Crystal	Symmetry	Case	Theory	Remark	Result	expt.
Ho2O2Te(105)	I4/mmm	-	r2SCAN meta-GGA	-	surface energy 0.86 J/m²	-
HfAsTe	Immm	-	r²SCAN+D4	-	volume 22.3 Å³ per atom	-
Sn4GeTe4Se	R3m	-	HSE06+D3	-	formation energy -0.28 eV per atom	-
BaAu3Sb(100)	P4/nmm	-	r2SCAN meta-GGA	-	work function 3.68 eV	-
Na2P2S6	P21/m	-	HSE06 hybrid DFT	-	calculated least direct gap 3.20 eV	-
tetragonal spinel CdMn2O4(103)	-	-	r2SCAN meta-GGA	may be polar	surface energy 1.07 J/m²	-
FeVO4	I41md	-	r²SCAN+U	-	magnetic moment 0.00 μB per atom	-
hexagonal K3Sb(0001)	-	-	r2SCAN meta-GGA	-	ionization energy 2.38 eV	K3Sb (phase not stated): ionisation energy 2.6 eV (film, photoelectric threshold energy, photoemission threshold)
Ag3PSe4(120)	Pmn21	-	r2SCAN meta-GGA	perhaps lowered by a distortion	surface energy 0.19 J/m²	-
La3CuSnSe7	P63	-	an optimally tuned hybrid with spin-orbit coupling	-	calculated band gap 2.43 eV	-
chalcopyrite CdSnSb2(102)	-	-	r²SCAN+rVV10	-	surface energy 0.58 J/m²	-
YFe5B2	Immm	-	r2SCAN meta-GGA	-	largest atomic moment 2.36 μB; magnetisation 1.31 T; size of the spin polarisation at Fermi level 6 %; lead of parallel spins over the best other order 131 meV per magnetic atom	-
HgGa2Se3	Pmma	-	r2SCAN meta-GGA	-	magnetic moment 0.00 μB per atom	-
Ca5Si2N6	C2/m	(11-2) surface	r2SCAN meta-GGA	-	surface energy 1.02 J/m²	-
MnP-type PtGe	Pnma	-	r2SCAN meta-GGA	-	volume 16.4 Å³ per atom	volume 16.08 Å³/atom (diffraction)
ScNi2Si3	I4/mmm	-	r2SCAN meta-GGA	the magnetic order is undecided	largest atomic moment 0.34 μB; magnetisation 0.05 T; size of the spin polarisation at Fermi level 4 %; lead of parallel spins over the best other order 0.0 meV per magnetic atom	-
Mg2Cd2TeSe3	C2	-	r²SCAN+rVV10	-	formation energy -1.00 eV per atom	-
Ti4NbTe8	C2/m	-	r²SCAN+rVV10	the magnetic order is undecided	magnetic moment 0.23 μB per atom	-
MgHgCd2S4	I-42m	-	the RPA on the bulk modulus (on r²SCAN's orbitals)	-	bulk modulus by the RPA 62.8 GPa	-
Li2Cu2ZrSe4	C2/m	-	r2SCAN meta-GGA	-	magnetic moment 0.00 μB per atom	-
Zr3V3C	Fd-3m	-	r2SCAN meta-GGA	-	magnetic moment 0.00 μB per atom	-
sodalite-type Ca4Al6O13(110)	-	-	r2SCAN meta-GGA	-	ionization energy 4.81 eV	-
TlGeS2	Pnma	-	r²SCAN+rVV10	-	volume 25.4 Å³ per atom	volume 25.56 Å³/atom (diffraction)
Cr9CoB6	I4/m	-	r2SCAN meta-GGA	-	volume 9.1 Å³ per atom	-
OsB	P-6m2	-	r2SCAN meta-GGA	-	bulk modulus 374 GPa	bulk modulus 431 GPa (powder)
wolframite NiWO4	-	-	r²SCAN+U	-	density 7.91 g/cm³; energy above competing phases -62 meV/atom	-
Li7TaO6	P1	compare: mixture	BEEF-vdW against the same mixture relaxed again	-	energy in BEEF-vdW above the mixture of its competing phases 14 meV per atom	-
MnPd15Sn4	P4/mmm	-	r2SCAN meta-GGA	-	calculated band gap 0.00 eV	-
cubic InP	F-43m	-	AFQMC on cohesion (with the RPA's size correction)	-	cohesive energy by AFQMC 3.381 eV per atom; share of the cohesive energy that comes from correlation 48 %	cohesive energy 3.36 eV per atom (zincblende)
HfCoSi3	Cmmm	temperature: 300	Boltzmann equation in r²SCAN	-	mean width of the phonons, as a share of their frequency, at 300 K by the Boltzmann equation in r2SCAN 0.80 %; share of the lattice thermal conductivity that is tunnelling between modes at 300 K by the Boltzmann equation in r2SCAN 1.00 %	-
AgAlSeS	Pmm2	-	r²SCAN+rVV10	-	bulk modulus 68 GPa	-
CaNi4As2(210)	P42/mnm	spin polarisation off	r2SCAN meta-GGA	-	surface energy 1.33 J/m²	-